DFT results

With r2SCAN+D4, we obtain for AlInSr$_2$ (Cm) a mean atomic volume of 38.9 Å3/atom. Calculations on BaCu$_2$Si (Pmmn) with DFT-PBEsol yield a mean atomic volume of 20.4 Å3/atom. With DFT-PBEsol, we obtain for AsIn$_2$N$_8$PZn$_4$ (Pm) a mean atomic volume of 11.9 Å3/atom. Calculations on PbGeTeO6 (P312) with DFT-r2SCAN yield a mean atomic volume of 13.7 Å3/atom. Calculations on Co$_3$FeTi$_{12}$ (C2/m) with MACE-MPA-0 (machine-learned potential) yield a mean atomic volume of 14.8 Å3/atom. With DFT-PBEsol, we obtain for At$_5$Cs$_2$Li$_3$ (C2/m) a mean atomic volume of 40.2 Å3/atom. With PET-OMat-S (machine-learned potential), we obtain for Ti2Si (I4/mcm) a mean atomic volume of 15.6 Å3/atom. With DFT-PBEsol, we obtain for Cu$_2$GeSe$_3$TeZn (Cm) a mean atomic volume of 22.6 Å3/atom. Calculations on S$_2$Se$_3$Sn$_4$ (Cm) with DFT-PBEsol yield a mean atomic volume of 25.6 Å3/atom. With vdW-DF3-opt1, we obtain for SrPbBaBN3 (I4/mmm) a mean atomic volume of 18.6 Å3/atom. With DFT-PBEsol, we obtain for HfN$_2$Zn (I$\bar{4}$2d) a mean atomic volume of 13.3 Å3/atom. With DFT-HSE06, we obtain for Ba3CaZn2N2Sb2 (Pm) a mean atomic volume of 27.3 Å3/atom. With DFT-r2SCAN, we obtain for As$_3$P$_2$Sb$_3$Zn$_4$ (P1) a mean atomic volume of 24.3 Å3/atom. With DFT-HSE06, we obtain for Sr3PSb (Pmmn) a mean atomic volume of 34.4 Å3/atom. Calculations on FePt4Ni7 (P-1) with EAM (force field) yield a mean atomic volume of 11.9 Å3/atom. Calculations on Ga$_2$S$_5$ (C2/m) with rev-vdW-DF2 yield a mean atomic volume of 21.2 Å3/atom. Calculations on HfMg$_2$O$_6$Ti (R3) with N12 yield a mean atomic volume of 10.5 Å3/atom. Calculations on B$_2$NP (Pmn2$_1$) with PET-MAD-S 1.6 (machine-learned potential) yield a mean atomic volume of 8.7 Å3/atom. With PET-MAD-S 1.6 (machine-learned potential), we obtain for BaIn$_2$P$_2$ (C2/m) a mean atomic volume of 28.1 Å3/atom. In experiments on BaIn2P2 (P21/m), the volume is 26.92 Å³/atom (90 K, diffraction). With vdW-DF3-opt2, we obtain for CrRu$_5$V$_6$ (Immm) a mean atomic volume of 13.1 Å3/atom. With DFT-HSE06, we obtain for Pb3SnO6 (R-3) a mean atomic volume of 14.3 Å3/atom. With rVV10, we obtain for NbSSe$_5$Sn$_2$ (Cm) a mean atomic volume of 26.2 Å3/atom. Calculations on SSc$_2$SeTe (Cm) with r2SCAN+rVV10 yield a mean atomic volume of 24.8 Å3/atom. Calculations on Au$_2$Nb$_2$Ta (Fmmm) with DFT-r2SCAN yield a mean atomic volume of 17.7 Å3/atom.